BiGeTe3 in Cmc2_1, orthorhombic | r²SCAN+rVV10 | volume 34.4 Å³/atom
cubic perovskite CsHgF3 | r2SCAN meta-GGA | binding energy of a hydrogen-like donor 63.59 meV | orbital radius of a hydrogen-like donor 10.4 Å | static permittivity that screens a point charge 11.8
Y4BiTa11O36 in P-1 | r²SCANh | calculated band gap with spin-orbit coupling 3.45 eV | density 8.06 g/cm³ | energy above competing phases 28 meV/atom
SiSe2 in Pna2_1, orthorhombic, (100) facet | r2SCAN meta-GGA | surface energy 0.49 J/m2
Sc2GeN in P6_3/mmc, hexagonal | r2SCAN meta-GGA | bulk modulus 131 GPa
InSbO4 in I4_1md, tetragonal | HSE06 hybrid DFT | calculated least direct gap 2.27 eV | calculated band gap with spin-orbit coupling 2.27 eV
AcGaO3 in R-3c, rhombohedral, neutral oxygen vacancy defect (VO) | HSE06 hybrid DFT | change of the net moment by a vacancy 0.00 μB
Hf4Zr2TlPbB10 in P3m1 | r2SCAN meta-GGA | formation energy -0.89 eV/atom
Li2Ag8Pb5Mg5S20 in I-4, tetragonal, neutral silver vacancy defect (VAg), Ag-rich chemical potentials | r²SCAN+rVV10 | formation energy 1.04 eV
CuZnAl in F-43m, cubic | r2SCAN meta-GGA | bulk modulus 98 GPa
Al16Hf7SiO40 in Pmm2, orthorhombic | r²SCAN0 | calculated band gap 7.80 eV
RhIn in P4/mmm, tetragonal | r2SCAN meta-GGA | formation energy -0.52 eV/atom
Gd2IrO6 in P2/c, monoclinic | r2SCAN meta-GGA (remark: the magnetic order is undecided) | largest atomic moment 6.86 μB | magnetisation 0.00 T | lead of parallel spins over the best other order -19 meV per magnetic atom
Zr7TiNi8BAs7 in Pm, monoclinic | GGA-PBEsol | density 8.10 g/cm³ | energy above competing phases 41 meV/atom | states at Fermi level 0.53 per eV per atom
LaAg2Cd8Tl in R-3m, rhombohedral | r2SCAN meta-GGA | formation energy -0.15 eV/atom
NaCaSb in P4/nmm, tetragonal | HSE06 hybrid DFT | calculated band gap 1.53 eV
skutterudite FeSb3 | r2SCAN meta-GGA (remark: with spin-orbit coupling) | energy above competing phases 52 meV/atom
KBaBi in P6_3/mmc, hexagonal | r²SCAN+rVV10 | volume 40.0 Å³/atom
SiH2S in Amm2, orthorhombic | HSE06 hybrid DFT | calculated band gap 3.95 eV
CuAlF6 in R-3, rhombohedral, gap: HSE06, wavelength: 589, thickness: 500 | r²SCAN+rVV10 with independent particles and HSE06's gap, where absorption reaches 1 per μm (remark: by direct transitions alone, 0.06 eV above the indirect gap) | photon energy at which absorption reaches 1 per μm 3.93 eV
Sr2La2Mg2TaSbO12 in R3, rhombohedral | a hybrid's calculation of manganese's light (HSE06 ΔSCF on r²SCAN+U's structure, scaled to measurement) | energy of Mn²⁺'s emission 1.66 eV
Hf8Ti20Nb4CuC20S16 in P3m1, trigonal | r2SCAN meta-GGA | formation energy -1.24 eV/atom
B7C4N7 in Cc, monoclinic, (130) facet | r2SCAN meta-GGA | surface energy 2.57 J/m2
Pt5AgSn2 in P4/mmm, tetragonal | r2SCAN meta-GGA | net magnetic moment 0.00 μB/atom